IrPtGe2Si2 (R-3m) (ε_biax = -1.2% in the (0001) plane) was studied in r2SCAN, where its lattice strain Δd/d0 of the (0001) planes equals 1.424 %.
In experiments on C24H16S2 (P21/c), the volume is 10.14 Å³/atom (293 K, diffraction). Within PET-MAD-S 1.6+D3(BJ) (machine-learned potential), C24H16S2 (P21/c) is found to have a volume per atom of 9.7 Å³/atom.
HfZrNb2Ga2 (P4/mmm) was studied in MS2 (remark: doubtful: it includes the strain energy of another functional's geometry), where its formation energy from the elements equals -0.46 eV per atom.
When GeSe2 (amorphous) is measured, the density is 4.22 g/cm³. Within HSE06, GeSe2 (P41212) is found to have a calculated density of 4.508 g/cm3, an avg. NN distance rNN of 2.347 Å, a lattice constant a of 6.247 Å, a lattice parameter c of 8.705 Å and a mean Se-site bond distance (CN = 2) of 2.372 Å.
CClF3 (Cmc2_1) (at a pressure of 1.5 GPa) was studied in rVV10 (remark: doubtful: two programs disagree under rVV10), where its volume per atom equals 14.0 Å³/atom.
Nb3MoAl4 (P-1) was studied in LDA (remark: doubtful: it includes the strain energy of another functional's geometry), where its relative energy vs. I4mm ordering equals 2.562 meV atom⁻¹.
Sc6In2N (Fm-3m) was studied in PET-OMat-S (machine-learned potential), where its formation energy from the elements equals -0.75 eV per atom.
Within r²SCAN+rVV10, CrS2 (R3m) is found to have a calculated E_gap of 0.54 eV.